Computed values

Compound & Symmetry & Case & Method & Remark & Average volume per atom [Å³ per atom] & experiment \\
\hline
NbMo$_3$Se$_6$Te$_2$ & P3m1, no. 156 & (0001) plane strained biaxially by -1.6% & rev-vdW-DF2 & - & 21.4 & - \\
beryllium cadmium selenide BeCdSe$_2$ & I$\bar{4}$2d, no. 122 & - & r2SCAN meta-GGA & - & 22.2 & - \\
calcium manganese bismuth oxide Ca$_2$MnBiO$_6$ & C2/m, no. 12 & -2.4% [010] uniaxial strain & DFT (PBEsol) & - & 12.2 & - \\
Pb$_4$BeS$_4$Te & I4/m, no. 87 & - & r2SCAN meta-GGA & - & 25.4 & - \\
CoSi2 & P6/mmm & - & r2SCAN meta-GGA & - & 12.1 & CoSi2 (Fm-3m): volume = 12.87 Å³/atom (diffraction) \\
lutetium indium oxide Lu$_3$InO$_6$ & R$\bar{3}$, no. 148 & - & DFT (PBEsol) & - & 13.7 & - \\
CeAu2Si2 & I4/mmm & - & DFT (PBEsol) & - & 18.4 & volume = 19.16 Å³/atom (diffraction) \\
ordered CaZn$_3$Si$_{0.5}$Ge$_{0.5}$ & Amm2, no. 38 & - & PET-OMat-S (machine-learned potential) & - & 18.8 & - \\
La-In-Ga compound La$_3$In$_2$Ga & P$\bar{3}$m1, no. 164 & - & HSE06 hybrid DFT & - & 29.6 & - \\
C6H12O2 & P-1 & - & HSE06+D3 & - & 8.4 & volume = 8.85 Å³/atom (150 K, diffraction) \\
ordered Cd$_{0.75}$Hg$_{0.25}$Se & Amm2, no. 38 & - & Stillinger-Weber (force field) & - & 27.8 & - \\
W-Ni-Al compound W$_2$NiAl$_3$ & R$\bar{3}$m, no. 166 & - & SevenNet-0 (machine-learned potential) & - & 13.9 & - \\
Sn$_3$Hg$_3$Se$_2$Te$_4$ & C2/m, no. 12 & 50% unlike-species pairs, C2/m ordering & DFT (PBEsol) & - & 27.5 & - \\
hafnium cobalt nickel silicide HfCoNiSi$_3$ & R3m, no. 160 & (0001) plane strained biaxially by +1.5% & PET-OMat-S (machine-learned potential) & - & 14.8 & - \\
Mn-Fe-Pb-Ga compound Mn$_4$Fe$_2$PbGa & P$\bar{4}$m2, no. 115 & - & SevenNet-l3i5 (machine-learned potential) & not the ground state; doubtful: it relaxed to a cell whose proportions differ from the given one's by over 8% & 13.9 & - \\
KBaP & F-43m & - & r2SCAN meta-GGA & - & 37.1 & - \\
HfSn$_2$S$_4$Se$_2$ & Cm, no. 8 & - & rev-vdW-DF2 & - & 24.2 & - \\
Sc2Au2Cd3 & R-3m & - & r2SCAN meta-GGA & - & 20.6 & - \\
Zr-Pd-Au-Ga compound Zr$_2$PdAuGa$_2$ & P$\bar{3}$m1, no. 164 & 38% unlike-species pairs, P$\bar{3}$m1 ordering & DFT (PBEsol) & - & 17.5 & - \\
Rh-Cu compound RhCu$_7$ & P$\bar{6}$m2, no. 187 & under an applied pressure of 7.5 GPa & r2SCAN meta-GGA & - & 12.5 & - \\
Zr-Fe-Ga compound Zr$_6$FeGa$_5$ & Immm, no. 71 & - & DFT (PBEsol) & - & 17.7 & - \\
Nb2Mo5 & I4/mmm & -0.8% uniaxial strain along [110] & r2SCAN meta-GGA & - & 16.2 & - \\
Pd-Ni-Ag compound Pd$_9$NiAg$_2$ & P4/mmm, no. 123 & (001) plane strained biaxially by -2% & MACE-MPA-0 (machine-learned potential) & - & 15.3 & - \\
Sc-Ni-Ga compound ScNi$_3$Ga$_2$ & P6$_3$/mmc, no. 194 & - & PET-OMat-S (machine-learned potential) & - & 13.7 & - \\